First-principles data

AuAgSr2O4 in C2/m (+1% isotropic strain within the (100) plane) was studied in DD-RSH-CAM, where its calculated band gap equals 2.33 eV. Within r2SCAN+D3(BJ)-ATM+SOC, AgPtW in P4/nmm (+2.4% isotropic strain within the (001) plane) is found to have a cell volume per atom of 16.2 Å³/atom. SnSi3Ge4 in P3m1 was studied in PET-OMat-S (machine-learned potential), where its cell volume per atom equals 23.8 Å³/atom. 2H-CuYO2 (at 2.5 gigapascals) was studied in AM05, where its cell volume per atom equals 14.9 Å³/atom. L12-ordered Pt3Co was studied in optB86b-vdW+SOC, where its N(E) within ~0.4 eV of EF equals 1.377 states/eV per atom, its largest single-site spin moment (m_max) equals 1.872 μ_B and its largest magnitude of the atomic orbital moment μL equals 0.067 μ_B. Experiment gives it an ordered moment of 1.64 μB (Cu3Au type, for Co, atomically ordered). Sn3SeS5 in R3 was studied in SCAN+rVV10, where its formation energy equals -0.48 eV per atom. NbTa3Rb4O12 in Im-3m was studied in r2SCAN+D3(BJ) (remark: doubtful), where its hole effective mass (harmonic mean over directions) equals 1.444 m0. Within GGA-PBEsol, HgCaSrP2 in Cmc2_1 is found to have a formation energy of -0.92 eV per atom. MgZn3S4 in R3m (on the lattice of MgZn3Se4) was studied in r²SCAN, where its calculated band gap equals 2.19 eV. In the lab, Zn0.75Mg0.25S (alloy, P63mc) shows a band gap of 3.95 eV (film, 300 K, optical transmission). Within rSCAN, MoTa2Nb in Fm-3m is found to have a cell volume per atom of 17.2 Å³/atom. V3Ta2HfC6 in P4mm was studied in PET-MAD-S 1.6 (machine-learned potential), where its lowest zone-centre optic mode frequency (negative when imaginary) equals 60.11 cm-1. V2Rb2Br5Cl in Amm2 was studied in r2SCAN+rVV10 (remark: not the ground state), where its net spin moment equals 0.60 μB per atom. Within DFT-LDA, BiIn2LaTe4 in P2/m (remark: without LO-TO splitting) is found to have an ω_max(Γ) of 141 cm-1. Within SOGGA, AlIrS in Pmn2_1 (remark: doubtful) is found to have an average electronic part of the relative permittivity of 18.31 and a mean long-wavelength refractive index of 4.279. NbTa2GeSi5 in C2 was studied in GGA-PBEsol (remark: without LO-TO splitting), where its ω_max(Γ) equals 402 cm-1. Sr2GeTe2F2 in P-4m2 was studied in SCAN+rVV10, where its cell volume per atom equals 25.8 Å³/atom. InAlMgSe4 in Imma was studied in r2SCAN+D3(BJ), where its me* equals 0.33 m0. Within r²SCAN, InAl5AsSb5 in P3m1 (-1.5% biaxial strain in the (11-20) plane) (remark: without LO-TO splitting) is found to have an ω_max(Γ) of 370 cm-1. Within rev-vdW-DF2, r-boron nitride is found to have a lowest zone-centre optic mode frequency (negative when imaginary) of 742.3 cm-1. In5P3AsSb in Cm (+2.25% equibiaxial strain in (001), other strain components zero) was studied in SCAN+rVV10, where its calculated band gap equals 0.00 eV. Within vdW-DF-C09, NiMoTi4 in P4/mmm is found to have a N(E) within ~0.4 eV of EF of 1.388 states/eV per atom. CuHg in P-6m2 was studied in r²SCAN (remark: doubtful), where its ⟨vF⟩ equals 12.37 10⁵ m/s. Within HSE06+BSE, 3C-silicon carbide in F-43m (-0.5% isotropic strain within the (111) plane) is found to have a n(589 nm) with excitonic effects of 2.747. Experiment gives unstrained SiC (cubic, F-43m) a refractive index of 2.65 (at 589 nm). Within GGA-PBEsol, InScY2N4 in P4/mmm is found to have a Hill-averaged shear modulus GH of 121.4 GPa, a Young's modulus (Voigt–Reuss–Hill average) of 296.2 GPa, an elastic stiffness coefficient c11 of 330.5 GPa, an elastic stiffness coefficient c12 of 99.24 GPa, an elastic stiffness coefficient c13 of 96.06 GPa and an elastic stiffness coefficient c33 of 342.5 GPa.